Computed values

Task: estimate the SG4 result for La$_2$AgAuGa$_4$ (space group Amm2).
Answer: mean atomic volume 20.4 Å³/atom

Task: estimate the revPBE0 result for Rb$_2$CsNbO$_4$ (space group I-4).
Answer: calculated energy band gap 5.64 eV

Task: estimate the r2SCAN+SOC result for C6H12AgN2O8 (space group P-1, triclinic) (at 8 GPa) (remark: doubtful: the average over energy may be far from the value at the Fermi level itself, and can even change the other way).
Answer: near-Fermi-level density of states (DOS, window half-width ≈ 0.4 eV) 0.096 states/eV per atom

Task: estimate the HSE result for Ba4SrPbN2Bi2 (space group Cmmm).
Answer: calculated smallest direct gap 0.503 eV

Task: estimate the OFR2 result for MnFe$_{11}$Ir$_4$ (space group Pm-3m) (biaxially strained by +1.6% in the (001) plane).
Answer: net magnetic moment μ 2.23 μB per atom

Task: estimate the r²SCAN result for YCrRh$_6$ (space group P4/mmm).
Answer: bulk modulus B 213 GPa

Q: What does HSE give for UCo$_2$Ni$_2$In (space group P-4m2)?
A: The near-Fermi-level density of states (DOS, window half-width ≈ 0.4 eV) is 0.536 states/eV per atom.

Task: estimate the r²SCAN result for L12 TiIr$_3$ (space group Pm-3m) (under 4 GPa).
Answer: cell length a 3.835 angstrom, ρ$_{calc}$ 18.38 g/cm³, mean nearest-neighbour distance 2.712 angstrom, shortest Ir–neighbor distance in the first coordination shell 2.712 angstrom, longest Ir bond length in the first coordination shell 2.712 angstrom and volumetric strain -1.213 %
When TiIr3 (AuCu3 type, Pm-3m) at ambient pressure is measured, a = 3.85 Å.

Q: What does SCAN+rVV10 give for TiPt$_4$S$_4$Se$_6$ (space group P3m1)?
A: The near-Fermi-level density of states (DOS, window half-width ≈ 0.4 eV) is 0.178 states/eV per atom.

Q: What does TM give for Cr$_2$Ir (space group Fd-3m) (biaxially strained by +0.5% in the (001) plane)?
A: The mean atomic volume is 12.1 Å³/atom.

Task: estimate the DFT-LDA result for alpha-AgAlO$_2$ (uniaxially strained by -1.5% along [11-20]).
Answer: calculated energy band gap 1.46 eV
Measurements on unstrained AgAlO2 (R-3m) find an optical gap of 3.6 eV (powder, diffuse reflectance).

Task: estimate the HSE result for GaBN$_2$ (space group P-4m2) (uniaxially strained by +1% along [110]).
Answer: mean lateral strain ε$_{lat}$ -0.308 %

Q: What does r²SCAN give for Ta$_3$B$_4$ (space group Immm) (strained +1.5% in shear between [100] and [001])?
A: The near-Fermi-level density of states (DOS, window half-width ≈ 0.2 eV) is 0.249 states/eV per atom, the strain energy is 1.532 meV atom⁻¹ and the shearing stress (τ) is 3.150 GPa.

Q: What does HSE give for Tl$_2$GeBr$_3$Cl$_2$I (space group Cm)?
A: The calculated smallest direct gap is 1.667 eV and the hole conductivity effective mass (directional harmonic mean) is 0.968 mₑ.

Task: estimate the DFT-LDA result for Sc2OsPd (space group P4/mmm).
Answer: mean atomic volume 16.2 Å³/atom

Task: estimate the GGA-PBEsol result for ordered Hf$_{0.5}$Ti$_{0.5}$Au (space group C2/m) (uniaxially strained by +1.2% along [100]).
Answer: mean atomic volume 17.8 Å³/atom